First-principles data

TiAlO3 [No. 148], (0001) plane strained biaxially by +1% by r²SCAN+D3(BJ)-ATM → atomic volume 9.6 A^3/atom
BeZn3S4 [No. 160] by PET-OMat-S (machine-learned potential) → atomic volume 18.8 A^3/atom
Sc2AlN3 [No. 139], +0.75% [001] uniaxial strain by PET-MAD-S 1.6 (machine-learned potential) → atomic volume 10.4 A^3/atom
Mg3ZnIn2 [P4/mmm] by rMS-RPBEl → atomic volume 21.7 A^3/atom
Fe4ZrSi3 [No. 123] by HSE06 → atomic volume 11.3 A^3/atom
TiMo3Si2C6 [No. 156], +1.5% [0001] uniaxial strain by HISS+SOC → atomic volume 11.8 A^3/atom
ScSb2O4Cl [No. 123] by SCAN+rVV10 → atomic volume 14.4 A^3/atom
Te2Se [No. 160], (0001) plane strained biaxially by +2.4% by r²SCAN+D3(BJ) → atomic volume 31.6 A^3/atom
CdRhNiPb [F-43m] by rMS-RPBEl → atomic volume 16.7 A^3/atom
ZnSe [No. 160], (0001) plane strained biaxially by +2% by LC-ωPBE → atomic volume 22.6 A^3/atom; vs experiment: unstrained ZnSe (F-43m): volume 22.76 Å³/atom (diffraction)
Ca2Sn3 [Immm] by HSE06 → atomic volume 29.8 A^3/atom
ordered Mg0.5Cd0.5S [No. 122] by LDA → atomic volume 22.8 A^3/atom
NaBeP [P4/nmm] by LAK → atomic volume 15.4 A^3/atom
Cu2GaBTe2Se2 [No. 5] by r2SCAN → atomic volume 21.9 A^3/atom
Cs2CdCl2Br2 [No. 139] by r²SCAN-L → atomic volume 35.5 A^3/atom
A15 Nb3Pt [No. 223] by PBEsol → atomic volume 16.8 A^3/atom; vs experiment: volume 16.96 Å³/atom (diffraction)